Calculated properties

Task: estimate the PBEsol result for TiTaWAg (P4mm).
Answer: Θ_D (elastic) 261.2 K

Task: estimate the LDA result for Al₃PO₇ (R3m, #160).
Answer: mean atomic volume 9.9 Å3/atom

Task: estimate the PET-OMat-S (machine-learned potential) result for Sc6In3PN2 (C2/m).
Answer: mean atomic volume 18.9 Å3/atom

Task: estimate the PBEsol result for CuWTi (I4mm, #107).
Answer: ab-plane ρ × λ 8.774 10⁻¹⁶ Ω m² and ρλ along the c-axis 11.02 10⁻¹⁶ Ω m²

Q: What does optB86b-vdW give for Nb₂ZrYGe₂ (P4mm, #99)?
A: The mean atomic volume is 19.6 Å3/atom.

Q: What does r2SCAN+D4 give for AuRb₄I₃ (Cmmm, #65) (under 2 GPa)?
A: The mean atomic volume is 42.3 Å3/atom.

Q: What does DD-r2SCANH give for vacancy-ordered double perovskite rubidium hexabromostannate?
A: The computed lowest direct band-gap energy E_dir is 3.877 eV.

Q: What does revPBE0 give for Al₆N₂P₃As (P3m1, #156)?
A: The computed band-gap energy is 0.99 eV.

Q: What does rSCAN give for Pt₃Cd₂Si (R3̄m, #166)?
A: The computed band-gap energy is 0.00 eV.

Q: What does WC give for LaAu2Pb2 (I4/mmm)?
A: The density of states N(E) averaged over approximately E_F ± 0.2 eV is 0.352 states/eV per atom.

Task: estimate the vdW-DF3-opt1 result for Mg₄CsPAs₂ (P4/mmm, #123) ((100) in-plane biaxial strain of +2%).
Answer: computed band-gap energy 1.30 eV

Task: estimate the HSE06 result for ordered W₀.₄Mo₀.₆N (P6̄m2, #187) (remark: doubtful: it includes the strain energy of another functional's geometry).
Answer: E_form -0.17 eV per atom

Task: estimate the r2SCAN result for AlHgAgTe₃ (Cm, #8).
Answer: E_form -0.34 eV per atom

Task: estimate the HSE06 result for AlIr₂HfSr (I4̄m2, #119).
Answer: computed band-gap energy 0.00 eV

Task: estimate the r2SCAN result for ScRbTe₂ (P6₃/mmc, #194).
Answer: hole effective mass (harmonic mean over directions) 0.368 m_0

Task: estimate the TM result for ZnTi₂Hf (P4/mmm, #123) (remark: doubtful).
Answer: ⟨v_F⟩ 1.958 10⁵ m/s

Q: What does PET-MAD-S 1.6 (machine-learned potential) give for BC8 silicon ((111) in-plane biaxial strain of +0.5%)?
A: The mean atomic volume is 18.5 Å3/atom.
Measurements on unstrained Si (Ia-3) find a volume of 18.26 Å³/atom (diffraction).

Q: What does DD-r2SCANH give for AlWO₄ (C2/m, #12) ((001) in-plane biaxial strain of -2%) (remark: doubtful: the step to a band edge, which was taken from another method's bands, may not hold here)?
A: The computed band-gap energy is 2.87 eV.

Q: What does PBEsol give for Sn₃AgSr (I4mm, #107)?
A: The mean atomic volume is 27.4 Å3/atom.

Task: estimate the r2SCAN result for BiInSb₂O₆ (Pc, #7).
Answer: crystallographic density D_x 6.072 g cm⁻³, nearest-neighbor distance averaged over all atoms 2.011 Å, unit-cell parameter b 5.692 Å, lattice parameter c 12.15 Å, angle between the a and c axes of the conventional cell 107.0 deg and average bond length from Bi to its 5 closest atoms 2.284 Å

Task: estimate the r2SCAN result for ordered AlP₀.₆As₀.₄ (Imm2, #44).
Answer: E_form -0.70 eV per atom

Task: estimate the r2SCAN-L result for ZnCuNiSr (R3m, #160).
Answer: density of states N(E) averaged over approximately E_F ± 0.2 eV 0.469 states/eV per atom and ⟨v_F⟩ 5.136 10⁵ m/s

Task: estimate the PET-OMAD-S (machine-learned potential) result for spinel magnesium orthogermanate (+3% axial strain in the [001] direction) (remark: without LO-TO splitting).
Answer: highest phonon wavenumber at q = 0 (without LO–TO splitting) 747 cm-1
Experimentally, unstrained Mg2GeO4 (Fd-3m) has a highest zone-centre phonon of 777 cm⁻¹ (powder, Raman).

Q: What does HSE06 give for Al2InP3 (P6322) (-3.6% biaxial strain in the (10-10) plane) (remark: without LO-TO splitting)?
A: The highest phonon wavenumber at q = 0 (without LO–TO splitting) is 410 cm-1.

Task: estimate the optB88-vdW result for GaLa₂Te (R3̄m, #166).
Answer: density of states N(E) averaged over approximately E_F ± 0.2 eV 0.688 states/eV per atom and ⟨v_F⟩ 3.437 10⁵ m/s

Task: estimate the PBEsol result for AuK₄Cl₃ (Pm3̄m, #221) (remark: without LO-TO splitting).
Answer: highest phonon wavenumber at q = 0 (without LO–TO splitting) 137 cm-1

Task: estimate the SG4 result for ZnAu₂AsS₄ (I4̄2m, #121).
Answer: mean atomic volume 21.3 Å3/atom

Q: What does PBEsol give for BiAuKRb (Ama2, #40) (remark: without LO-TO splitting)?
A: The highest phonon wavenumber at q = 0 (without LO–TO splitting) is 152 cm-1.

Task: estimate the HSE06 result for PbTa₂ (I4/mmm, #139) ((110) in-plane biaxial strain of -2.4%).
Answer: lowest zone-center optical phonon frequency (negative if imaginary) 120.4 cm-1

Q: What does PBEsol give for ordered Ba₀.₅Ca₀.₅S (R3̄m, #166)?
A: The lowest zone-center optical phonon frequency (negative if imaginary) is 107.2 cm-1.

Q: What does PBEsol give for Al₄Ti (I4/m, #87)?
A: The density of states N(E) averaged over approximately E_F ± 0.2 eV is 0.653 states/eV per atom, the isotropically averaged Drude plasma energy is 3.813 eV, the free-carrier plasma energy in the ab plane is 4.221 eV, the unscreened plasma frequency along c is 2.825 eV, the direction-averaged resistivity scaling figure of merit (ρ_0λ) is 12.35 10⁻¹⁶ Ω m² and the ab-plane ρ × λ is 10.30 10⁻¹⁶ Ω m².

Task: estimate the MN15-L result for Ga₃Mo (Pm3̄m, #221).
Answer: net magnetization 0.00 μB per atom